breithauptite (NiSb) (P63/mmc), +1% uniaxial strain along [0001]
functional: GGA-PBEsol
electronic density of states near the Fermi level (within about 0.2 eV): 0.494 states/eV per atom
mean Fermi speed: 6.245 10⁵ m/s
E(ε) − E(0): 0.565 meV/atom
stress along the uniaxial loading direction (positive for tension): 1.393 GPa

MgHgZnO₃ (magnesium mercury zinc oxide) (P3m1, no. 156)
functional: SevenNet-l3i5 (machine-learned potential)
single-crystal elastic constant C11: 213.8 GPa
single-crystal elastic constant C12: 123.5 GPa
single-crystal elastic constant C13: 105.5 GPa
single-crystal elastic constant C33: 259.3 GPa
single-crystal elastic constant C44: -361.7 GPa

HfZr₂Nb₂N₅ (hafnium zirconium niobium nitride) (I4mm, no. 107), at 20 GPa
functional: GGA-PBEsol
a-axis length: 3.098 Å
lattice parameter c: 21.95 Å
crystal density: 9.724 g/cm^3
average nearest-neighbour interatomic distance: 2.175 Å
shortest Nb nearest-neighbour distance: 2.191 Å
distance from niobium to the furthest atom in its first coordination sphere: 2.218 Å

intermetallic BaAg₅ (P6/mmm, no. 191), -0.8% biaxial strain in the (0001) plane
functional: GGA-PBEsol
V/N: 21.5 Å^3/atom
observed: unstrained BaAg5 (P6/mmm): volume 22.42 Å³/atom (diffraction)

Cs2S (Fm-3m)
functional: LDA
lowest zone-centre optic mode frequency (negative when imaginary): 66.32 cm⁻¹
direction-averaged optical dielectric constant: 3.882

TaVIr2 (P4/mmm)
functional: GGA-PBE
electronic density of states near the Fermi level (within about 0.2 eV): 0.915 states/eV per atom
mean Fermi speed: 4.151 10⁵ m/s

NbNiSi₂ (niobium nickel silicide) (I4̄m2, no. 119)
functional: GGA-PBEsol
electronic density of states near the Fermi level (within about 0.2 eV): 0.399 states/eV per atom
mean Fermi speed: 4.227 10⁵ m/s

intermetallic LaPb₃ (Pm3̄m, no. 221)
functional: SCAN
electronic density of states near the Fermi level (within about 0.2 eV): 0.613 states/eV per atom

InGa₄AlN₆ (indium gallium aluminum nitride) (Cm, no. 8), +1% uniaxial strain along [100]
functional: LDA
E(ε) − E(0): 0.892 meV/atom
stress along the uniaxial loading direction (positive for tension): 2.624 GPa

Na₄IrO₄ (sodium iridium oxide) (I4/m, no. 87)
functional: GGA-PBEsol
remark: without LO-TO splitting
highest phonon wavenumber at q = 0 (without LO–TO splitting): 706 cm⁻¹

Cu2 I1 N1 (P4̄m2, no. 115)
functional: SevenNet-l3i5 (machine-learned potential)
remark: doubtful: it relaxed to a cell whose proportions differ from the given one's by over 8%
lowest zone-centre optic mode frequency (negative when imaginary): 39.63 cm⁻¹

ordered AlP₀.₅As₀.₅ (R3m, no. 160)
functional: GGA-PBE
hole effective mass (harmonic mean over directions): 0.287 m0

WSe₂ (tungsten selenide), two-dimensional (2D) nanosheet
functional: HSE06@PBE
computed minimum direct band gap: 2.090 eV

PtPdCo₂Si₄ (platinum palladium cobalt silicide) (Pm, no. 6), -2% uniaxial strain along [010]
functional: optB88-vdW
Fermi-level density of states: 0.290 states/eV per atom

S1 Se1 Sn1 (P6̄m2, no. 187), on the lattice of WSSe
functional: PBE+D3(BJ)
electronic density of states near the Fermi level (within about 0.2 eV): 0.455 states/eV per atom

Pt₄Ni₂Ge₃ (platinum nickel germanide) (Amm2, no. 38)
functional: GGA-PBEsol
remark: doubtful
electronic density of states near the Fermi level (within about 0.2 eV): 0.271 states/eV per atom